Computed values

DFT-r2SCAN predicts that Zn2TcO4 (C222_1) has a formation energy from the elements of -1.6 eV per atom.
DFT-r2SCAN gives gamma-CuI a net magnetic moment μ of 0.0 Bohr magnetons per atom.
r2SCAN+D4 predicts that Y2IrAuBi2 (P-4m2) has a mean atomic volume of 25 A^3/atom.
In experiments on NbS4 (amorphous), the density is 3.38 g/cm³ (mechanochemically prepared powder, gas pycnometry). r2SCAN+rVV10 predicts that NbS<sub>4</sub> (P-1) has a density ρ of 3.10 g cm⁻³ and a cohesive energy (E<sub>coh</sub>) of 4.54 eV per atom.
DFT-r2SCAN predicts that ZnCdMgO<sub>3</sub> (P6<sub>1</sub>) has a calculated lowest direct bandgap of 1.53 eV.
r2SCAN+rVV10 gives Zr<sub>2</sub>Y<sub>2</sub>O<sub>2</sub>N<sub>2</sub>I<sub>3</sub>F (P-3m1) a shear modulus μ of 26 GPa and an E-modulus of 68 GPa.
r2SCAN+rVV10 gives ZnGa2As2 (P-3m1) a mean atomic volume of 21 A^3/atom.
r2SCAN+rVV10 predicts that NbVS4 (Pmma) has a bulk modulus B<sub>0</sub> of 48 GPa.
DFT-HSE06 gives Be4BO4N (Cmc21) a calculated lowest direct bandgap of 8.53 eV.
When Al2FeMn (alloy, Pm-3m) is measured, the saturation moment per atom is 0.44 μB (2 K, SQUID). DFT-r2SCAN gives Al<sub>2</sub>FeMn (I4/mmm) a largest atomic magnetic moment of 3.24 μB, a magnetization of 0.00 T, a Fermi-level spin polarization magnitude of 0.00 % and an E(lowest non-FM order) − E(FM) of -28 meV per magnetic atom.
In the lab, MoS2 (R3m) shows a density of 5.0098 g/cm³ (3R, single crystal). r2SCAN+D4 predicts that 3R-MoS<sub>2</sub> (R3m) has a density ρ of 4.89 g cm⁻³ and a decomposition energy ΔE<sub>d</sub> (compound minus competing phases) of -255 meV atom⁻¹.
DFT-PBEsol predicts that MnZrSi (Pnma) has a density ρ of 6.41 g cm⁻³ and a N(E<sub>F</sub>) of 0.64 per eV per atom.
r2SCAN+rVV10 fit to orders, Monte Carlo predicts that Cr<sub>2</sub>Se<sub>2</sub>IBr (Imm2) has a magnetic ordering temperature T<sub>ord</sub> (total-energy mapping method) of 63 K.
DFT-r2SCAN gives RhHfO2(BO3) (P2_1/c) a mean atomic volume of 10 A^3/atom.
r2SCAN+U predicts that VMgP<sub>2</sub>O<sub>6</sub>N (C2) has a formation energy from the elements of -2.4 eV per atom.
DFT-r2SCAN predicts that Sc<sub>2</sub>MnN<sub>3</sub> (C2/m) has a calculated lowest direct bandgap of 1.06 eV.
r2SCAN+rVV10 predicts that BiIn2Te4 (I4/m) has a formation energy from the elements of -0.3 eV per atom.
DFT-r2SCAN predicts that MoMn<sub>2</sub>Si (Fm-3m) has a formation energy from the elements of -0.1 eV per atom.
DFT-r2SCAN gives LaPd2VO6 (P-1) a density ρ of 5.79 g cm⁻³, a decomposition energy ΔE<sub>d</sub> (compound minus competing phases) of 46 meV atom⁻¹ and a cohesive energy (E<sub>coh</sub>) of 5.55 eV per atom.
DFT-r2SCAN gives TaRu16Si15 (Fm-3m) a bulk modulus B<sub>0</sub> of 279 GPa.
DFT-r2SCAN predicts that Cu<sub>2</sub>NiW (P-3) has a mean atomic volume of 12 A^3/atom.
DFT-r2SCAN gives IrCo<sub>3</sub>Mn<sub>2</sub> (P3m1) a formation energy from the elements of -0.1 eV per atom.
r2SCAN+U predicts that Fe<sub>2</sub>CuO<sub>2</sub>F<sub>4</sub> (P4<sub>2</sub>nm) has a largest atomic magnetic moment of 3.97 μB, a magnetization of 0.12 T and an E(lowest non-FM order) − E(FM) of -120 meV per magnetic atom.
DFT-r2SCAN predicts that ZrSc<sub>4</sub>N<sub>2</sub> (P2<sub>1</sub>/m) has a net magnetic moment μ of 0.0 Bohr magnetons per atom.